Al7Ru (space group No. 69)
functional: DFT-PBEsol
average volume per atom: 15.0 Å³ per atom

In3Al4P4As3 (space group R3m), at 2 GPa
functional: DFT-PBEsol
average volume per atom: 22.9 Å³ per atom

diphosphorus trisulfide (space group No. 166)
functional: rVV10
average volume per atom: 18.9 Å³ per atom

rutile-type zirconia (space group No. 136)
functional: DFT-HSE06
average volume per atom: 12.8 Å³ per atom
experimental value: ZrO2 (P21/c): volume 11.73 Å³/atom (298 K, diffraction)

L12 InPt3, biaxial ε∥ = -0.8%, (111) plane
functional: PET-OMAD-S (machine-learned potential)
average volume per atom: 15.8 Å³ per atom
experimental value: unstrained InPt3 (Pm-3m): volume 15.86 Å³/atom (diffraction)

Al3GaPAs3 (space group No. 38), biaxial ε∥ = -3%, (001) plane
functional: DFT-PBEsol
average volume per atom: 21.5 Å³ per atom

BaBrI (space group No. 129)
functional: DFT-PBEsol
average volume per atom: 36.7 Å³ per atom

Al2Se5 (space group No. 12), [010] axis strained uniaxially by -2%
functional: SCAN+rVV10
average volume per atom: 24.8 Å³ per atom

Cd3Zn2STe4 (space group Cm), -3.6% biaxial strain in the (010) plane
functional: Stillinger-Weber (force field)
average volume per atom: 28.4 Å³ per atom

Sn2As2Te5 (space group No. 8)
functional: DFT-PBEsol
average volume per atom: 29.7 Å³ per atom

La2Zn3InAl4 (space group Amm2)
functional: DFT (LDA)
average volume per atom: 19.7 Å³ per atom

Zr8SeS3 (space group No. 44)
functional: HSEsol
average volume per atom: 20.1 Å³ per atom

Al2Ga2Cd3ZnCa2 (space group No. 5)
functional: DFT-PBEsol
average volume per atom: 20.9 Å³ per atom

zinc-blende BeS (space group F-43m), +1.5% biaxial strain in the (110) plane
functional: DFT-r2SCAN
average volume per atom: 14.8 Å³ per atom

selenium (space group No. 67)
functional: DFT (LDA)
average volume per atom: 26.7 Å³ per atom
experimental value: Se (P21/c): volume 30.28 Å³/atom (diffraction)

Ca4SbTe2Cl (space group No. 139)
functional: DFT-PBEsol
average volume per atom: 30.0 Å³ per atom

Ni3C (space group R-3c), +1% biaxial strain in the (10-10) plane
functional: DFT-PBEsol
average volume per atom: 9.6 Å³ per atom

SnHgK2SSe3 (space group No. 8)
functional: DFT-r2SCAN
average volume per atom: 31.0 Å³ per atom

La2CoGe (space group R3m)
functional: DFT-r2SCAN
average volume per atom: 29.4 Å³ per atom

Y2H2SOSe2 (space group Pm)
functional: DFT-r2SCAN
average volume per atom: 18.9 Å³ per atom

WCo3Al2 (space group P4/mmm)
functional: HSE12s
average volume per atom: 11.4 Å³ per atom

strontium stannate (space group No. 221), at 10 GPa
functional: MACE-MPA-0 (machine-learned potential)
average volume per atom: 13.1 Å³ per atom
experimental value: SrSnO3 (Pnma) at ambient pressure: volume 13.07 Å³/atom (diffraction)

Pt2Mo (space group No. 71), [010] axis strained uniaxially by -2%
functional: PET-OMAD-S (machine-learned potential)
average volume per atom: 14.8 Å³ per atom
experimental value: unstrained Pt2Mo (Immm): volume 14.77 Å³/atom (diffraction)

SnGeSi (space group No. 164)
functional: MACE-MPA-0 (machine-learned potential)
average volume per atom: 25.9 Å³ per atom